Task: estimate the GLLB-SC result for ordered In0.75Al0.25P0.75As0.25 in Cm.
Answer: calculated energy band gap 1.9 eV

Q: What does mBJ give for RbLuSe2 in R-3m?
A: The calculated energy band gap is 3.2 eV.

Task: estimate the r2SCAN result for ordered Cd0.5Hg0.5Se0.5Te0.5 in Pmm2 (+3.6% shear deformation between [001] and [010]) (remark: doubtful: the gap is so narrow that the bands may be crossed or inverted).
Answer: calculated energy band gap 0.1 eV

Task: estimate the HSE06@PBE result for Al2GaP3 in P3m1 (-1% (11-20) biaxial strain).
Answer: calculated energy band gap 2.1 eV

Task: estimate the PBE0@PBE result for ordered Ge0.5Si0.5O2 in Cc (+0.8% (001) biaxial strain).
Answer: calculated energy band gap 6.8 eV

Task: estimate the PBEsol result for TlTh2 in I4/mcm.
Answer: calculated energy band gap 0.0 eV

Q: What does HSE06@PBE give for calcite (CaCO3)?
A: The calculated energy band gap is 7.1 eV.

Task: estimate the PBE0@PBE result for ordered Hg0.25Zn0.75Se0.5Te0.5 in Pmm2.
Answer: calculated energy band gap 1.9 eV

Q: What does HSE03 give for Sc2LaF9 in Cmmm?
A: The calculated energy band gap is 8.3 eV.

Q: What does HSE06 give for hexagonal InN (under 3 GPa)?
A: The calculated energy band gap is 0.8 eV.
In experiments on InN (P63mc) at ambient pressure, the band gap is 0.7 eV (approximate).

Q: What does r²SCAN+rVV10 give for WTaTiN3 in Pm (under 4.5 GPa)?
A: The calculated energy band gap is 0.0 eV.

Task: estimate the PBEsol result for Cu5FBr4 in I4/mmm.
Answer: calculated energy band gap 0.0 eV

Q: What does PBEsol give for rutile VO2 (spin-paired calculation)?
A: The calculated energy band gap is 0.0 eV.
Experimentally, VO2 (phase not stated) has a band gap of 0.67 eV (semiconducting state, below transition).

Q: What does r2SCAN give for ordered Sn0.25Si0.75C in P-43m (under 4 GPa)?
A: The calculated energy band gap is 2.1 eV.

Q: What does PBEsol give for ZrSi3O8 in Cmmm?
A: The calculated energy band gap is 2.9 eV.

Q: What does PBE0@PBE give for ordered W0.75Mo0.25S1.25Se0.75 in Pm (under 4 GPa)?
A: The calculated energy band gap is 1.8 eV.

Task: estimate the PBEsol result for AlIn2BN4 in Cm (lattice fixed to that of Ga2AlBN4).
Answer: calculated energy band gap 1.3 eV

Q: What does GW (G0W0@PBE) give for 4H-SiC (under 9 GPa)?
A: The calculated energy band gap is 3.2 eV.
Experimentally, SiC (4H polytype, P63mc) at ambient pressure has a band gap of 3.26 eV.

Task: estimate the HSE06 result for ZrSr2O4 in I4/mmm (lattice fixed to that of Sr2VO4).
Answer: calculated energy band gap 5.3 eV

Q: What does GW (G0W0@PBE) give for SnMgO3 in P4mm?
A: The calculated energy band gap is 2.5 eV.
In experiments on SnMgO3 (phase not stated), the optical gap is 3.38 eV (film, direct allowed, spray-deposited from 1:1 Mg:Sn solution, annealed at 500 C, Tauc plot).

Task: estimate the r2SCAN result for cubic perovskite SrNbO3 in Pm-3m (-1% biaxial strain in the (001) plane).
Answer: calculated energy band gap 0.0 eV

Task: estimate the LDA result for VMg7 in I4/mmm (+2.4% (110) biaxial strain).
Answer: calculated energy band gap 0.0 eV

Task: estimate the HSE06 result for ordered Ge0.875Sn0.125 in P3m1.
Answer: calculated energy band gap 0.0 eV
In experiments on Ge0.875Sn0.125 (alloy, Fd-3m), the band gap is 0.44 eV (film, 295 K, micro-photoluminescence peak of the direct band-edge emission).

Task: estimate the LDA result for 1T-HfS2 (+0.5% (0001) biaxial strain).
Answer: calculated energy band gap 0.6 eV
In experiments on unstrained HfS2 (P-3m1), the band gap is 1.9 eV.